Computed values

We ran EAM (force field) on Fe2CoPt [Cmcm, no. 63] (+3% [010]/[100] shear strain) and found that its elastic strain energy is 4.211 meV atom⁻¹ and its shear stress σs is 3.882 GPa.
We ran PET-MAD-S 1.6 (machine-learned potential) on SnSi9 [R3m, no. 160] (+2.25% [11-20]/[0001] shear strain) and found that its elastic strain energy is 1.544 meV atom⁻¹ and its shear stress σs is 0.992 GPa.
We ran DFT-PBEsol on Cs2CdZnO3 [Pc, no. 7] ((100)-plane biaxial strain: +1%) and found that its electron band mass is 0.19 mₑ.
We ran DFT-PBEsol on an atomically thin sheet of HgZnI4 and found that its CBM depth below vacuum is 4.93 eV.
When ZnSn3 [P6_3/mmc, no. 194] is calculated with DFT (LDA), the V/N is 23.4 A^3/atom.
We ran SevenNet-l3i5 (machine-learned potential) on TiVMn2B2 [Fmm2, no. 42] (+1.5% [010]/[100] shear strain) and found that its elastic strain energy is 1.266 meV atom⁻¹ and its shear stress σs is 2.656 GPa.
Measurements on unstrained BaZr0.5Sn0.5O3 (alloy, Pm-3m) find a band gap of 4.2 eV (UV-vis diffuse reflectance at room temperature). We ran optB88-vdW on Ba2ZrSnO6 [P4/mmm, no. 123] (keeping the Pb2ZrSnO6 lattice) and found that its calculated energy gap is 2.27 eV.
Measurements on MgZnO2 (alloy, P63mc) find a band gap of 4.5 eV (film). When MgZnO2 [P3m1, no. 156] is calculated with PBE0@PBE, the calculated smallest valence-to-conduction band gap at the same k-point is 4.084 eV.
When HfO2 (P21/c) is measured, the volume is 11.53 Å³/atom (diffraction). We ran r2SCAN+rVV10 on HfO2 [P-3m1, no. 164] and found that its V/N is 13.5 A^3/atom.
We ran DFT-PBEsol on CsHClF [Ima2, no. 46] (remark: without LO-TO splitting) and found that its maximum zone-center phonon frequency (no LO-TO splitting) is 2365 1/cm.
When Pb2TiRuO6 [Pmm2, no. 25] ((001)-plane biaxial strain: -1.6%) is calculated with vdW-DF-cx (remark: doubtful: the k-mesh, or the interpolation on it, may be too coarse), the mean density of states in a window of roughly ±0.2 eV centred on EF is 0.401 states/eV per atom and the spin polarization near the Fermi level is 6.39 %.
When PbSn4S5 [I4/mmm, no. 139] is calculated with DFT-PBEsol, the V/N is 24.1 A^3/atom.
We ran DFT-PBEsol on As2O5 [Fdd2, no. 43] ((100)-plane biaxial strain: +1.2%) and found that its calculated energy gap is 2.13 eV.
We ran SevenNet-l3i5 (machine-learned potential) on Pt2GeSi [Pmn21] (remark: without LO-TO splitting) and found that its maximum zone-center phonon frequency (no LO-TO splitting) is 363 1/cm.
We ran SevenNet-l3i5 (machine-learned potential) on Co3Fe [Pm-3m, no. 221] (remark: without LO-TO splitting) and found that its maximum zone-center phonon frequency (no LO-TO splitting) is 272 1/cm.
We ran DFT-PBEsol on LiCNS [P6_3mc, no. 186] and found that its V/N is 20.3 A^3/atom.
We ran DFT-PBE on Ti3Ta3Al2C4 [P3m1, no. 156] ((10-10)-plane biaxial strain: -0.5%) and found that its V/N is 12.9 A^3/atom.
We ran LAK on HfZr3O8 [Pmmm, no. 47] (keeping the HfTi3O8 lattice) (remark: doubtful) and found that its electron band mass is 0.72 mₑ.
When SrZrPd4Al4 [P4mm] (on the lattice of SrZrPd4Ga4) is calculated with r2SCAN+rVV10, the mean density of states in a window of roughly ±0.2 eV centred on EF is 0.591 states/eV per atom.
When GeSi8C [Imm2, no. 44] is calculated with GFN1-xTB (tight binding), the transverse wave speed cT in a polycrystalline solid is 4.408 km s⁻¹ and the θD from elastic constants is 542.9 K.
We ran GFN1-xTB (tight binding) on InGaPAs [R3m, no. 160] (remark: without LO-TO splitting) and found that its maximum zone-center phonon frequency (no LO-TO splitting) is 318 1/cm.
When CoAgCu3 [I4mm] is calculated with PET-OMat-S (machine-learned potential), the bulk modulus is 135 GPa.
When MgLiSn [F-43m, no. 216] (+1% [111] uniaxial strain) is calculated with PET-OMAD-S (machine-learned potential), the elastic strain energy is 0.179 meV atom⁻¹ and the σ (uniaxial, tension positive) is 0.291 GPa.
When TiW2 [Cmmm, no. 65] (ε_biax = +1.5% in the (001) plane, all other strains zero) is calculated with EAM (force field), the elastic strain energy is 11.66 meV atom⁻¹ and the mean in-plane stress (negative in compression) is 7.411 GPa.